r²SCAN+D3(BJ) run on orthorhombic SO2 [Aea2] finished: volume = 16.9 Å³ per atom [experiment: volume 18.45 Å³/atom (143 K, diffraction)]